Simulation summary

compound; space group; case; measured; functional; remark; result
ordered VS1.5Se0.5; -; ultrathin sheet; -; DFT-PBEsol; -; net magnetization 0.11 μB/atom
Mo2S3Se; P21/m; -; -; PBE+D3(BJ); -; volume per atom 17.9 A^3/atom
MgPbO2; -; ultrathin sheet, -3% equibiaxial in-plane strain; -; DFT-PBEsol; doubtful; ionisation energy 3.85 eV
layered perovskite potassium tetrafluoromanganate(II); -; -0.5% (001) biaxial strain; -; SevenNet-l3i5+D3(BJ) (machine-learned potential); -; volume per atom 16.8 A^3/atom
GaSe; -; sheet; -; DFT-PBEsol; doubtful; hole eff. mass (directional harmonic avg.) 3.196 m_e
Na3As-type sodium antimonide; -; +1.5% (0001) biaxial strain; -; DFT-PBEsol; -; lowest optical-branch frequency at the BZ center (negative for an imaginary mode) 45.22 1/cm
cubic ReO3; Pm-3m; started as Pm-3m; volume 13.02 Å³/atom (diffraction); DFT-PBEsol; -; volume per atom 13.1 A^3/atom
NbWS3Se; C2/m; -; -; GFN1-xTB (tight binding); -; calculated energy gap 0.00 eV